Calculated properties

- cadmium diphosphide (CdP2) (P-3m1): rVV10 (remark: without LO-TO splitting) ω_max(Γ) 508 cm⁻¹; vs experimental value: CdP2 (P43212): highest zone-centre phonon 465.7 cm⁻¹ (single crystal, infrared reflectance)
- ordered PbS0.25Te0.75 (C2/m), +1.5% uniaxial strain along [010], other dimensions held: GFN1-xTB (tight binding) strain energy per atom 3.261 meV/atom, σ_uniaxial (tensile > 0) 2.448 GPa
- Na2KPdCl5F (Cm): PBEsol lowest q = 0 optical phonon frequency ν_opt (minus sign if imaginary) -30.59 cm⁻¹
- CaScCu2Si2 (P-3m1), on the lattice of CaScCu2Ga2: LDA electronic density of states near the Fermi level (within about 0.2 eV) 0.340 states/eV per atom
- TiSnSe4 (P-3m1): rev-vdW-DF2 compression modulus 35 GPa
- Ga2AlPAs2 (I-4m2), at 1 GPa: HSE06 theoretical direct band gap 2.254 eV
- Y2SnS4 (C2/m): HSE06 (remark: without LO-TO splitting) ω_max(Γ) 294 cm⁻¹
- lithium oxide (Li2O) (Pnma), +2.4% biaxial strain in the (001) plane: r2SCAN+D3(BJ)-ATM lowest q = 0 optical phonon frequency ν_opt (minus sign if imaginary) 162.8 cm⁻¹, average high-frequency dielectric constant 2.870, directionally averaged long-wavelength refractive index 1.694; vs experimental value: unstrained Li2O (Fm-3m): electronic permittivity 2.68 (infrared reflectivity), refractive index 1.644 (at 589.3 nm, 293 K)